First-principles data

InPb4Te5 (indium lead telluride) [I4/mmm] was studied in AM05, where its calculated E_gap equals 0.0 eV.

Zn2CdSb2P4 [P-42m] was studied in r²SCAN, where its heat of formation equals 0.2 eV/atom.

3R-LaCuO2 was studied in r²SCAN, where its volume per atom equals 18 Å³ per atom. Measurements on LaCuO2 (R-3m) find a volume of 18.10 Å³/atom (diffraction).

Within PBE, Mg2SnS3 (magnesium tin sulfide) [Immm] (remark: doubtful: it includes the strain energy of another functional's geometry) is found to have a heat of formation of -1.0 eV/atom.

Within PBE+D3(BJ), an isolated sheet of InGaSe2 (indium gallium selenide) [Cm] (2 layers) (remark: doubtful) is found to have an ionization potential of 5.6 eV.

Within WC, the (11-20) surface of In2GaP2Sb [P3m1] (4.3 Å film) (remark: doubtful: it includes the strain energy of another functional's geometry) is found to have a γ_surf of 0.4 J m⁻².

A (111) surface slab of nickel disilicide (NiSi2) (about 9 Å thick, with Cu for the outermost Si) was studied in PBE, where its density of states within about 0.2 eV of the Fermi energy equals 0.379 states/eV per atom.

Within SCAN, a neutral copper self-interstitial in Al2Cu intermetallic [P-3m1] (under +2% of biaxial strain in the (0001) plane ({111} on the underlying cubic axes), 27-atom cell, Al-rich) (remark: doubtful: it includes the strain energy of another functional's geometry) is found to have a formation energy E_f of 1.4 eV.

A neutral molybdenum vacancy in MoRu intermetallic [P-6m2] (under +1.6% of biaxial strain in the (0001) plane, 36-atom cell, Mo-rich) was studied in PBE (remark: doubtful: it includes the strain energy of another functional's geometry), where its formation energy E_f equals 2.2 eV.

Within MACE-MPA-0 (machine-learned potential), BaZnOS [Cmcm] is found to have a shear modulus (VRH average) of 34.79 GPa and a VRH Young's modulus of 87.75 GPa.

Within PBEsol, the (010) surface of SnGeO4 [P21/c] (7.4 Å film) is found to have a γ_surf of 1.6 J m⁻².

Strontium substituting for yttrium in YScInN3 (yttrium scandium indium nitride) [P3m1] (1 in 4) was studied in PBEsol, where its calculated largest energy gap near the Fermi level equals 1.155 eV and its calculated gap between the highest occupied and lowest unoccupied levels equals 0.000 eV.

Mg3ZnS3Te [Amm2] was studied in LDA, where its volume per atom equals 24 Å³ per atom.

Within TPSS, arsenic substituting for phosphorus in filled skutterudite LaOs4P12 [Im-3] (1 in 24) (remark: doubtful: it includes the strain energy of another functional's geometry) is found to have an energy of substitution of 0.5 eV.

Cobalt substituting for boron in lithium metaborate (LiBO2) [I-42d] (1 in 8) was studied in r²SCAN, where its net μ_spin per cell equals 4 Bohr magnetons and its max. atomic spin moment m_s equals 2.937 Bohr magnetons.

BiSbSe2Te [C2/m] was studied in PBE+D3(BJ), where its lattice constant a equals 19.35 angstrom, its unit-cell parameter b equals 4.161 angstrom, its unit-cell edge length c equals 7.223 angstrom, its mass per unit volume equals 7.093 g/cc, its average nearest-neighbor distance ⟨d_NN⟩ equals 2.883 angstrom and its β (conventional cell) equals 97.08 °.

A neutral Lu vacancy in LuF3 [P-3c1] (24-atom cell) was studied in revPBE+D3(BJ), where its net μ_spin per cell equals 3 Bohr magnetons and its max. atomic spin moment m_s equals 0.565 Bohr magnetons.

Nitrogen substituting for oxygen (next to 1 Fe and 2 Nb) in iron orthoniobate (FeNbO4) [Cmmm] (1 in 24) was studied in PBEsol, where its calculated gap between the highest occupied and lowest unoccupied levels equals 0.000 eV.

Zn3STe2 [I-4m2] was studied in PBEsol, where its direction-averaged hole mass m_h (harmonic mean) equals 0.195 m₀.

Within WC, aluminum antimonide (AlSb) is found to have a volume per atom of 29 Å³ per atom. When it is measured, the volume is 28.86 Å³/atom (diffraction).

The (110) surface of Ni2AuSn [Fm-3m] (6.5 Å film) was studied in PBE (remark: doubtful: it includes the strain energy of another functional's geometry), where its γ_surf equals 0.9 J m⁻².

Within PET-OMAD-S (machine-learned potential), Nb6BC3 [Amm2] is found to have a bulk modulus B of 253 GPa.

Within PET-MAD-S 1.6 (machine-learned potential), W2TiMoSe8 (tungsten titanium molybdenum selenide) [Pmm2] (remark: doubtful: it includes the strain energy of another functional's geometry) is found to have a mixing energy relative to WMoSe4 and WTiSe4 in the Pmma structure of 0.257 meV atom⁻¹.

The (001) surface of WMoSi4 (tungsten molybdenum silicide) [I41/amd] (11.7 Å film) was studied in r²SCAN, where its vacuum work function equals 4.6 eV.